{"compound": "rhombohedral HfSi₅N₈", "space_group": "R3̄m", "system": "in the unit cell of GeSi₅N₈", "method": "r2SCAN meta-GGA", "directional harmonic mean hole mass ⟨1/m_h*⟩⁻¹ [m_e]": 0.662}
{"compound": "tetragonal In₂AsN", "space_group": "P4̄m2", "system": "(001) biaxial strain, ε = -3%", "method": "r2SCAN+rVV10", "density of states within about 0.2 eV of the Fermi energy [states/eV per atom]": 0.162, "mean magnitude of the group velocity on the Fermi surface [10⁵ m/s]": 3.323, "E_strain [meV atom⁻¹]": 11.75, "average of the two in-plane principal stresses (tension taken as positive) [GPa]": -2.960}
{"compound": "demicheleite-(Cl) (BiSCl)", "system": "(001) biaxial strain, ε = +1%", "experiment": "unstrained BiSCl (Pnma): volume 25.33 Å³/atom (diffraction)", "method": "SevenNet-0+D3(BJ) (machine-learned potential)", "mean atomic volume [Å³/atom]": 25}
{"compound": "Co2GaAlO5", "space_group": "P63/mmc", "method": "r2SCAN meta-GGA", "largest atomic spin magnetic moment [μB]": 2.620}
{"compound": "NaBiCl₄", "system": "sheet, strained +4% along both in-plane axes", "method": "DFT (PBEsol)", "E_vac − E_VBM [eV]": 7.5}
{"compound": "α-Ga₄GeO₈", "space_group": "C2/m", "experiment": "a = 12.169, b = 3.005, c = 9.414 Å (diffraction, on the paper's own axes)", "method": "PBE+D3(BJ)", "density ρ [g/cm³]": 5.510, "⟨d_NN⟩ [angstrom]": 1.867, "unit-cell parameter a [angstrom]": 12.28, "lattice parameter b [angstrom]": 3.036, "c [angstrom]": 9.490, "lattice parameter β (conventional cell) [degrees]": 125.2}
{"compound": "hexagonal TaMoN₂", "space_group": "P6̄", "method": "DFT (PBEsol)", "density of states within about 0.4 eV of the Fermi energy [states/eV per atom]": 0.515}
{"compound": "tetragonal HfVO₄", "space_group": "I4̄m2", "system": "input structure: Imm2", "method": "DFT-LDA", "density of states within about 0.2 eV of the Fermi energy [states/eV per atom]": 0.536, "spin polarization P close to the Fermi level [%]": 88.66, "largest atomic spin magnetic moment [μB]": 0.871, "total-energy difference E − E_I4̄m2 [meV atom⁻¹]": 0.06}
{"compound": "trigonal TlAlPAs", "space_group": "P3m1", "method": "DFT (PBEsol)", "formation energy per atom [eV/atom]": -0.1}
{"compound": "monoclinic IrPdNi₂Si₄", "space_group": "Pm", "method": "DFT (PBE)", "mean atomic volume [Å³/atom]": 14}
{"compound": "TiWZn6", "space_group": "P4/mmm", "method": "DFT-LDA", "mean atomic volume [Å³/atom]": 13}
{"compound": "CdI2-type PtSe₂", "method": "rev-vdW-DF2", "density of states within about 0.2 eV of the Fermi energy [states/eV per atom]": 0.211}
{"compound": "monoclinic SnWO₅", "space_group": "Pm", "system": "(010) biaxial strain, ε = +2.25%", "method": "r2SCAN meta-GGA", "calculated VBM–CBM gap [eV]": 1.5}
{"compound": "GaAl3B2As6", "space_group": "Cm", "system": "-1% biaxial strain in the (001) plane", "method": "DFT (PBE)", "longest Al bond length in the first coordination shell [angstrom]": 2.529, "strain perpendicular to the (001) plane [%]": 0.610}
{"compound": "rhombohedral Y₂Sc₃N₅", "space_group": "R3̄m", "system": "(0001) biaxial strain, ε = +1%", "method": "DFT-LDA", "mean atomic volume [Å³/atom]": 12}
{"compound": "rhombohedral ordered Mg₀.₅Zn₀.₅O", "space_group": "R3̄m", "system": "-3% [0001] uniaxial strain, lateral dimensions fixed", "experiment": "Mg0.5Zn0.5O (alloy, P63mc): band gap 4.5 eV (film)", "method": "DFT-LDA", "calculated lowest direct band-gap energy E_dir [eV]": 3.540}
{"compound": "AgCuAl4", "space_group": "Cmmm", "method": "DFT (PBEsol)", "density of states within about 0.2 eV of the Fermi energy [states/eV per atom]": 0.300}
{"compound": "monoclinic Ag₄Cu₅Sn₂Sb", "space_group": "Cm", "method": "DFT (PBEsol)", "formation energy per atom [eV/atom]": 0.1}
{"compound": "rhombohedral ordered In₀.₂Ga₀.₈Sb", "space_group": "R3m", "system": "under uniaxial strain of -0.5% in the [0001] direction", "method": "DFT (PBEsol)", "E_strain [meV atom⁻¹]": 0.232, "stress along the uniaxial loading direction (positive for tension) [GPa]": -0.423}
{"compound": "monoclinic ordered IrGe₀.₅Si₀.₅", "space_group": "P2₁", "method": "PET-OMat-S (machine-learned potential)", "remark": "without LO-TO splitting", "highest Γ-point phonon frequency [cm-1]": 307}
{"compound": "ZrN", "space_group": "P63/mmc", "system": "-0.5% biaxial strain in the (0001) plane", "method": "DFT (PBE)", "remark": "doubtful", "mean magnitude of the group velocity on the Fermi surface [10⁵ m/s]": 4.617}
{"compound": "orthorhombic ordered W₀.₂₅Mo₀.₇₅Te₂", "space_group": "Imm2", "method": "rev-vdW-DF2", "remark": "doubtful: the k-points may have missed a band edge, or a crossing of bands", "calculated VBM–CBM gap [eV]": 0.7}
{"compound": "zinc-blende BP", "experiment": "shear modulus 157 GPa (polycrystal, derived from nanoindentation modulus and X-ray bulk modulus), Young's modulus 324 GPa, C11 315 GPa (293 K), C12 100 GPa (zincblende, 298 K, Brillouin scattering), C44 190 GPa (single crystal, picosecond interferometry at room temperature)", "method": "PBE+D3(BJ)", "modulus of rigidity (Hill average) [GPa]": 169.2, "Hill-averaged Young's modulus [GPa]": 381.3, "single-crystal elastic constant C11 [GPa]": 352.3, "single-crystal elastic constant C12 [GPa]": 79.33, "single-crystal elastic constant C44 [GPa]": 195.4}
{"compound": "rhombohedral perovskite BiAlO₃", "system": "at a pressure of 3 GPa", "method": "PET-OMat-S (machine-learned potential)", "mean atomic volume [Å³/atom]": 11}